Bi<sub>2</sub>GeTe<sub>4</sub> in R-3m, ε<sub>biax</sub> = +2% in the (10-10) plane, all other strains zero
functional: DFT-HSE06
theoretical direct band gap: 1.197 eV
hole effective mass (harmonic mean over directions): 0.319 m₀
experiment: unstrained Bi2GeTe4 (R-3m): band gap = 0.2 eV